Computed values

When Ta5W4Mo in P4/mmm is calculated with PBEsol, the ΔEf is -0.12 eV/atom.
We ran r²SCAN on Ge13C in I-4m2 and found that its average DOS within approximately ±0.4 eV of the Fermi level is 0.072 states/eV per atom.
We ran HSE06 on Y4Ga2Sn3Ge in Cm and found that its theoretical E_gap is 0.00 eV.
When Cs2NaBiCl6 in Fm-3m is calculated with B3PW91, the theoretical width of the largest electronic gap close to EF is 5.092 eV and the theoretical HOMO-LUMO gap is 5.092 eV. Measurements on Cs2NaBiCl6 (Fm-3m) find an optical gap of 3.42 eV (UV-vis absorption).
When Nb2CSTe in P3m1 is calculated with rev-vdW-DF2, the theoretical HOMO-LUMO gap is 0.000 eV.
When the (11-20) surface plane of InGa2B2P5 in R3m (7.3 Å slab) is calculated with mBEEF (remark: doubtful: it includes the strain energy of another functional's geometry), the surface energy γ is 0.41 J/m².
When the (0001) surface plane of Mg4IrCu2 in R-3m (21.1 Å slab) is calculated with LDA (remark: doubtful: it includes the strain energy of another functional's geometry), the surface energy γ is 0.95 J/m².
When LaAuAgGe2 in I-4m2 is calculated with PBEsol, the average DOS within approximately ±0.4 eV of the Fermi level is 0.270 states/eV per atom, the Hill shear modulus is 46.16 GPa, the VRH-averaged elastic modulus E is 120.0 GPa, the elastic stiffness constant C11 is 157.9 GPa, the elastic stiffness constant C12 is 52.52 GPa and the elastic stiffness constant C13 is 81.45 GPa.